DFT results

ZrAs₂ [Pnma, No. 62] by PET-OMat-S (machine-learned potential) → mean atomic volume 19 Å³/atom; vs measured: volume = 18.87 Å³/atom (diffraction)
Zn₂SnGeO₆ [R3, No. 146] by DFT (PBE) → mean atomic volume 11 Å³/atom
MgO, (001) slab, slab thickness = 8.3 Å by DFT (PBEsol) (remark: doubtful: it includes the strain energy of another functional's geometry) → surface energy per unit area 0.9 J m⁻²; vs measured: surface energy = 1.2 J/m² (rock-salt, (001) face)
Hf2SnS3Se3, Te substituting for Se (site 3 of 3) in a sheet, 1 in 9 by HSE06@PBE → theoretical largest gap near EF 0.966 eV, theoretical occupied-unoccupied gap 0.966 eV